DFT results

α-Cu3V2O8 (space group P-1) by HSE06 => theoretical largest gap near E<sub>F</sub> 2.915 eV, theoretical E<sub>LUMO</sub> − E<sub>HOMO</sub> 2.915 eV, maximum local spin moment 0.761 Bohr magnetons [observed: band gap 2.18 eV (powder, diffuse reflectance)]